Computed values

HSE run on orthorhombic copper antimony disulfide (CuSbS2) (Pnma, #62), ε_[001] = -0.5%, uniaxial finished: calculated lowest direct band-gap energy E_dir = 1.780 eV; vs experiment: unstrained CuSbS2 (Pnma): smallest direct gap = 1.45 eV (powder, diffuse reflectance)